With SCAN, we obtain for C1 N1 Nb1 Ta1 (Pmm2) (uniaxially strained by +2% along [010]) a mean atomic volume of 11.3 Å³ per atom.

Calculations on ZrN (zirconium nitride) (P6_3/mmc) (uniaxially strained by +0.75% along [11-20]) with DFT-LDA yield a mean atomic volume of 11.7 Å³ per atom. Experimentally, unstrained ZrN (Fm-3m) has a volume of 11.99 Å³/atom (diffraction).

With PET-OMat-S (machine-learned potential), we obtain for La3Sc3Tl2C2 (P-4m2) (-1.5% biaxial strain in the (001) plane) a mean atomic volume of 23.3 Å³ per atom.

Calculations on CoRuGeSi (P4mm) (-1% biaxial strain in the (110) plane) with r2SCAN meta-GGA yield a mean atomic volume of 12.6 Å³ per atom.

With PET-OMAD-S (machine-learned potential), we obtain for Ge7 Si1 (P3m1) a mean atomic volume of 22.4 Å³ per atom.

Calculations on HgCuAs (P4/nmm) (at 1.5 GPa) with r2SCAN meta-GGA yield a mean atomic volume of 18.1 Å³ per atom.

Calculations on Al8BC5 (R-3m) (-1.6% uniaxial strain along [0001]) with GGA-PBEsol yield a mean atomic volume of 11.7 Å³ per atom.

Calculations on wurtzite beryllium telluride with PET-OMAD-S (machine-learned potential) yield a mean atomic volume of 22.1 Å³ per atom.

With GGA-PBE, we obtain for As3 Ga2 Tl1 (I-4m2) a mean atomic volume of 26.3 Å³ per atom.

With GGA-PBE, we obtain for HfZrO4 (HZO) (Pc) (-1% (001) biaxial strain) a mean atomic volume of 11.4 Å³ per atom.

Calculations on Ca1 O6 Sn2 Sr1 (Fm-3m) with GGA-PBEsol yield a mean atomic volume of 13.2 Å³ per atom.

Calculations on Mo2 W1 (Fmmm) with vdW-DF-cx yield a mean atomic volume of 15.6 Å³ per atom.